{"formula": "Na₂SrGeS₄", "sg": "R3c", "xc": "hybrid DFT (HSE06)", "calculated band gap [eV]": 3.85, "expt.": "band gap = 3.8 eV (powder, optical absorption edge)"}